Computed values

tetragonal CdHfAs₂O₈ (I4̄m2), -2.4% biaxial strain in the (001) plane / GGA-PBEsol / lattice constant a: 6.716 Å / lattice constant c: 6.270 Å / density: 6.679 g/cm³ / mean distance to the nearest neighbour: 1.777 Å / shortest distance from O to its first shell of neighbours: 1.701 Å / longest distance from O to its first shell of neighbours: 1.708 Å
tetragonal lanthanum copper oxysulfide (P4/nmm) / GGA-PBEsol / calculated band gap: 1.57 eV [experiment: band gap 3.14 eV (tetragonal, direct)]
chalcopyrite silver aluminium selenide (I4̄2d), +3% biaxial strain in the (110) plane / PET-MAD-S 1.6 (machine-learned potential) / lowest optical phonon at the zone centre (negative if imaginary): 33.06 cm⁻¹
tetragonal tungsten(VI) oxide (P4/nmm) / GGA-PBEsol (remark: doubtful: it includes the strain energy of another functional's geometry) / energy relative to the Pbca structure: 6.24 meV/atom
trigonal Cd₂SeTe (P3m1), -3% biaxial strain in the (0001) plane / bond-order (force field) / volume: 29.6 Å³/atom
tetragonal Ba₃HfTi₂O₉ (P4mm), -1% uniaxial strain along [001] / GGA-PBE / energy relative to the unstrained cell: 0.391 meV/atom / uniaxial stress, positive in tension: -0.933 GPa
cubic SrCaScIrO₆ (F4̄3m) / vdW-DF2 / density of states within about 0.2 eV of the Fermi level: 0.568 states/eV per atom / largest spin moment on one atom: 0.002 μB
monoclinic Hf₂TiVN₄ (P2/m) / GGA-PBE / density of states within about 0.2 eV of the Fermi level: 0.395 states/eV per atom / spin polarisation near the Fermi level: -7.65 % / largest spin moment on one atom: 1.119 μB
A15 Nb₃Si (Pm3̄n), at 4 GPa / PW91 / density of states within about 0.2 eV of the Fermi level: 1.302 states/eV per atom
tetragonal NiPd (P4/nmm) / EAM (force field) / elastic constant C44: 79.84 GPa / Poisson's ratio (Hill average): 0.354 / longitudinal speed of sound in a polycrystal: 4.652 km/s / transverse speed of sound in a polycrystal: 2.208 km/s / elastic Debye temperature: 314.4 K
monoclinic MnP₂O₇ (P2₁) / PBE+U / volume: 12.5 Å³/atom
cubic Sr₂CaMoO₆ (Fm3̄m), at 8 GPa / CHGNet 0.3.0 (machine-learned potential) / volume: 13.7 Å³/atom [experiment: Sr2CaMoO6 (P21/c) at ambient pressure: volume 13.79 Å³/atom (diffraction)]
tetragonal Ta₄NbC₅ (I4/mmm), +1.2% shear strain between [001] and [110] / GGA-PBE / mean distance to the nearest neighbour: 2.232 Å / shortest distance from Nb to its first shell of neighbours: 2.240 Å / longest distance from Nb to its first shell of neighbours: 2.248 Å
Li2NiMn3O8 (R-3m), -1% biaxial strain in the (0001) plane / LDA+U (remark: not the ground state; doubtful: it includes the strain energy of another functional's geometry) / energy relative to the unstrained cell: -3.577 meV/atom
monoclinic NiFe (Cm) / GGA-PBE / shortest distance from Fe to its first shell of neighbours: 2.480 Å / longest distance from Fe to its first shell of neighbours: 2.563 Å
tetragonal MgCuO₂ (P4mm) / PBE+D3(BJ) / density: 4.964 g/cm³ / mean distance to the nearest neighbour: 1.995 Å / lattice constant a: 3.756 Å / lattice constant c: 2.842 Å / mean distance from the Cu site to its 4 nearest neighbours: 1.878 Å
ZrPtS4 (P2/m), -3% biaxial strain in the (100) plane / PBE+D3(BJ) / volume: 18.9 Å³/atom
tetragonal HfWTe₈ (P422) / GGA-PBE / density of states within about 0.2 eV of the Fermi level: 0.305 states/eV per atom
SnGeSi (Imm2), +1% uniaxial strain along [100] / GGA-PBE / volume: 26.7 Å³/atom
SrHfO3 (P4/mbm) / WC / formation energy: -3.57 eV/atom [experiment: SrHfO3 (monoclinic): formation enthalpy -1783.6 kJ/mol, or -3.6972 eV/atom (298 K)]
SiGe (P-3m1) / GGA-PBE / lattice constant a: 3.962 Å / lattice constant c: 19.38 Å / density: 3.808 g/cm³ / mean distance to the nearest neighbour: 2.411 Å
GeSi4C4Sn (P3m1), at 2 GPa / rev-vdW-DF2 / change in volume: -2.577 %
orthorhombic KCuZrS₃ (Cmcm), +2% biaxial strain in the (100) plane, other dimensions held / CHGNet 0.3.0 (machine-learned potential) / energy relative to the unstrained cell: 3.960 meV/atom / mean in-plane stress, positive in tension: 1.312 GPa
monoclinic silver diphosphide (P2₁/c), -1% biaxial strain in the (001) plane / HSE06@PBE (remark: doubtful: the k-points may have missed a band edge, or a crossing of bands) / calculated band gap: 1.40 eV
ScSbTe₃, freestanding sheet / SevenNet-l3i5 (machine-learned potential) / formation energy: -0.66 eV/atom
Ag2CuGa (P4/mmm), at 16 GPa / r²SCAN / density of states within about 0.2 eV of the Fermi level: 0.265 states/eV per atom
RuRhNiAl3 (P4mm) / GGA-PBEsol / density: 7.478 g/cm³ / mean distance to the nearest neighbour: 2.528 Å / lattice constant a: 2.972 Å / lattice constant c: 8.638 Å / mean distance from the Ru site to its 14 nearest neighbours: 2.716 Å
InAlPAs (Pmm2) / MS2 / hole mass (harmonic mean over directions): 0.231 m_e
monoclinic InGa₅N₆ (Cm), -1% biaxial strain in the (001) plane / GGA-PBE / lattice constant a: 12.00 Å / lattice constant b: 3.240 Å / lattice constant c: 7.851 Å / density: 6.167 g/cm³ / mean distance to the nearest neighbour: 1.972 Å / shortest distance from N to its first shell of neighbours: 1.933 Å
monoclinic CdZn₃O₄ (Pm), +3% biaxial strain in the (001) plane / GGA-PBE / lattice constant a: 5.615 Å / lattice constant b: 3.456 Å / lattice constant c: 5.697 Å / density: 5.595 g/cm³ / mean distance to the nearest neighbour: 2.039 Å / shortest distance from Cd to its first shell of neighbours: 2.194 Å
Pt2Ni2SiGe3 (Pm), +1.5% biaxial strain in the (001) plane / GGA-PBE / volume: 15.3 Å³/atom
rhombohedral CuAlSSe (R3m), -2.25% biaxial strain in the (11-20) plane / GGA-PBE (remark: doubtful: the gap is so narrow that the bands may be crossed or inverted) / calculated band gap: 0.06 eV